Computed values

Task: estimate the B3LYP result for Mg4HgZnTe6 [P3m1].
Answer: computed minimum direct energy gap 1.673 eV, Hill shear modulus 15.34 GPa, aggregate Young's modulus Y (VRH) 40.16 GPa, elastic tensor component C11 56.64 GPa, elastic tensor component C12 26.77 GPa and elastic tensor component C13 20.85 GPa

Task: estimate the DFT-PBEsol result for orthorhombic intermetallic Sc4PdAg [Cmmm, no. 65].
Answer: Debye temperature from elastic constants 265.7 K

Task: estimate the PET-MAD-S 1.6+D3(BJ) (machine-learned potential) result for hexagonal LuHAt2 [P6_3/mmc, no. 194] (at p = 4 GPa).
Answer: volume 24.5 Å³/atom

Task: estimate the HISS result for NaCl-type HgS (remark: without LO-TO splitting).
Answer: highest-frequency Γ mode without LO–TO splitting 85 cm⁻¹
In the lab, HgS (P3121) shows a highest zone-centre phonon of 342 cm⁻¹ (Raman and infrared spectroscopy).

Q: What does AM05+U give for triclinic ordered TcAs1.5P2.5 [P1, no. 1] (constrained to the Mn2As3P5 lattice)?
A: The computed minimum direct energy gap is 0.323 eV.

Q: What does PET-OMat-S (machine-learned potential) give for K2RbTlI4 [P2/m]?
A: The volume is 47.6 Å³/atom.

Q: What does SCAN+rVV10 give for monoclinic PdSnSeS2 [C2/m, no. 12]?
A: The formation enthalpy is -0.41 eV per atom.

Q: What does DFT-HSE06 give for La3ZnCd2 [P4/mmm]?
A: The elastic tensor component C33 is 63.72 GPa, the elastic tensor component C44 is 33.45 GPa, the ν (Hill average) is 0.274, the speed of sound (longitudinal, polycrystalline) is 3.394 km s⁻¹, the isotropic aggregate V_S is 1.893 km s⁻¹ and the Debye temperature from elastic constants is 203.3 K.

Q: What does DFT (LDA) give for rock-salt MgSe [Fm-3m, no. 225]?
A: The static dielectric constant κ is 16.9.

Q: What does DFT (LDA) give for tetragonal LaTeF [P4/nmm, no. 129]?
A: The computed minimum direct energy gap is 0.655 eV.

Q: What does PET-OMAD-S+D3(BJ) (machine-learned potential) give for orthorhombic Cl [Cmce, no. 64] (at p = 2 GPa)?
A: The softest optical mode frequency at q = 0 (negative if unstable) is 28.94 cm⁻¹.

Task: estimate the DFT-PBEsol result for orthorhombic AsPO4 [Cmcm, no. 63].
Answer: computed minimum direct energy gap 4.157 eV

Task: estimate the DFT-PBEsol result for monoclinic ordered Cs0.5K0.5O [C2/c, no. 15].
Answer: bulk elastic modulus 28 GPa

Task: estimate the DFT-HSE06 result for cubic Ca2Br3F [Pn-3m, no. 224].
Answer: computed band gap 5.36 eV

Task: estimate the DFT-HSE06 result for rhombohedral ordered Ba0.25Ca0.75Pb2 [R32, no. 155].
Answer: volume 37.2 Å³/atom

Q: What does DFT-HSE06 give for SrCaNI [P-3m1] (-0.5% biaxial strain in the (0001) plane)?
A: The computed minimum direct energy gap is 3.122 eV.

Q: What does r2SCAN+SOC give for tetragonal intermetallic Cd3Pt2Au [P4/mmm, no. 123]?
A: The computed band gap is 0.00 eV.

Task: estimate the DFT-r2SCAN result for Ca2La4Pb2ON [I4/mmm] (on the lattice of Ca2La4Sn2ON).
Answer: softest optical mode frequency at q = 0 (negative if unstable) 52.17 cm⁻¹

Q: What does DFT-r2SCAN give for hexagonal Ni2Ge (nickel germanide) [P6_3/mmc, no. 194] ((0001) biaxial strain, ε = +2%)?
A: The unit cell dimension a is 4.059 Å, the c lattice constant is 4.969 Å, the mass density is 8.899 g/cm^3, the mean nearest-neighbour distance is 2.391 Å, the min. Ge–1NN distance is 2.344 Å and the maximum first-shell Ge–neighbour separation r_max is 2.653 Å.
In experiments on unstrained Ni2Ge (NiAs type, P63/mmc), a = 3.95, c = 5.04 Å (composition may deviate from nominal).

Q: What does DFT-PBEsol give for Nb4Ni4Si3Ge [I4mm]?
A: The electronic DOS in a window of about ±0.4 eV centered on the Fermi energy is 0.695 states/eV per atom, the Hill shear modulus is 104.4 GPa, the aggregate Young's modulus Y (VRH) is 269.6 GPa, the ω_max(Γ) of the simulation cell is 406.9 cm⁻¹, the enthalpy of mixing ΔH_mix from the P4/nmm end members NbNiSi and NbNiGe is 1.427 meV/atom and the ν (Hill average) is 0.291.

Q: What does DFT-PBEsol give for tetragonal intermetallic Ta4Au [I4/m, no. 87] ((110) biaxial strain, ε = -1%) (remark: without LO-TO splitting)?
A: The highest-frequency Γ mode without LO–TO splitting is 186 cm⁻¹.

Task: estimate the DFT-r2SCAN result for Sc2SiGeO7 [Cm] (-1.5% biaxial strain in the (001) plane) (remark: without LO-TO splitting).
Answer: highest-frequency Γ mode without LO–TO splitting 1113 cm⁻¹

Task: estimate the DFT-HSE06 result for tetragonal YCo2NiB (yttrium cobalt nickel boride) [P4/mmm, no. 123] (remark: doubtful: a missing or small moment may come from starting with too little spin, or none; without LO-TO splitting).
Answer: highest-frequency Γ mode without LO–TO splitting 604 cm⁻¹

Task: estimate the DFT-r2SCAN result for YAl2CNO [R-3m].
Answer: directionally averaged hole effective mass (harmonic mean) 0.452 m_e

Q: What does DFT-PBEsol give for orthorhombic LaPtC2 (lanthanum platinum carbide) [Amm2, no. 38] (remark: without LO-TO splitting)?
A: The highest-frequency Γ mode without LO–TO splitting is 1336 cm⁻¹.

Task: estimate the SCAN result for Mg2V4CN [P-3m1].
Answer: formation enthalpy -0.47 eV per atom

Q: What does r2SCAN+D3(BJ)-ATM give for rhombohedral ZnSiO3 [R3c, no. 161]?
A: The softest optical mode frequency at q = 0 (negative if unstable) is 100.5 cm⁻¹, the average ε_∞ is 3.716, the directionally averaged long-wavelength refractive index is 1.928 and the n_e − n_o is -0.026.
Experiment gives ZnSiO3 (amorphous) a refractive index of 1.65 (at 589 nm).

Task: estimate the DFT-r2SCAN result for monoclinic BeZn2CdSeTe3 [Pm, no. 6] (at p = 2 GPa).
Answer: unit cell dimension a 7.291 Å, lattice parameter b 4.167 Å, c lattice constant 7.315 Å, mass density 5.673 g/cm^3, mean nearest-neighbour distance 2.463 Å and min. Be–1NN distance 2.395 Å

Q: What does DFT-r2SCAN give for trigonal ordered Ba0.5Sr0.5CaOTe [P3m1, no. 156] (+3.6% (0001) biaxial strain, out-of-plane dimension fixed) (remark: without LO-TO splitting)?
A: The highest-frequency Γ mode without LO–TO splitting is 539 cm⁻¹.

Task: estimate the PET-OMat-S (machine-learned potential) result for tetragonal Al2CTe [I-42d, no. 122].
Answer: elastic tensor component C44 79.06 GPa, ν (Hill average) 0.247, speed of sound (longitudinal, polycrystalline) 6.120 km s⁻¹, isotropic aggregate V_S 3.548 km s⁻¹ and Debye temperature from elastic constants 439.9 K

Q: What does optB88-vdW give for trigonal PtSeTe [P-3m1, no. 164] (-2.25% [1-100] uniaxial strain)?
A: The electronic DOS in a window of about ±0.2 eV centered on the Fermi energy is 0.396 states/eV per atom, the strain energy per atom is 3.994 meV/atom and the uniaxial stress σ (positive in tension) is -2.305 GPa.

Task: estimate the DFT (LDA) result for orthorhombic MgTe2 (magnesium telluride) [Pnnm, no. 58].
Answer: computed band gap 0.51 eV